First-principles data

[GFN1-xTB (tight binding)] ReMo3S8 (space group #25) (remark: doubtful: it relaxed to a cell whose proportions differ from the given one's by over 8%): volume = 17.7 Å³/atom
[GGA-PBEsol] ZnMgO2 (space group #31), +0.5% biaxial strain in the (001) plane: volume = 12.4 Å³/atom
[GGA-PBEsol] NbYBa2O6 (space group #225): volume = 14.9 Å³/atom; vs measured: volume 14.99 Å³/atom (diffraction)
[GGA-PBEsol] MoHf5C4 (space group #164), at 6 GPa: volume = 13.9 Å³/atom
[GGA-PBE] PbSiGe2 (space group #156), -0.75% biaxial strain in the (0001) plane: volume = 26.8 Å³/atom
[PET-OMat-S (machine-learned potential)] K2ClI (space group #123), at 1 GPa: volume = 32.7 Å³/atom
[MACE-MPA-0 (machine-learned potential)] In2NiSn (space group P3m1): volume = 22.6 Å³/atom
[PBE+D3(BJ)] Zr3S4Se2 (space group #164): volume = 22.6 Å³/atom
[PBE+D3] AlGaPAs (space group Pmc21), at 2 GPa: volume = 21.5 Å³/atom
[rev-vdW-DF2] MnTiO2Br2 (space group Pmm2), +1% biaxial strain in the (001) plane: volume = 18.9 Å³/atom
[MACE-MPA-0 (machine-learned potential)] AlYGe (space group #63): volume = 20.4 Å³/atom; vs measured: volume 20.31 Å³/atom (diffraction)
[GGA-PBEsol] Ga4PAs3 (space group #6), at 2 GPa: volume = 21.4 Å³/atom
[PET-OMat-S (machine-learned potential)] BiLiSbCl (space group #160), at 1 GPa: volume = 32.2 Å³/atom
[GGA-PBEsol] SnGeSi6 (space group P-42m), at 1.5 GPa: volume = 21.5 Å³/atom
[GGA-PBE] Zr2SnBaO6 (space group #123): volume = 14.9 Å³/atom
[GGA-PBEsol] TiZrN2 (space group #166): volume = 10.6 Å³/atom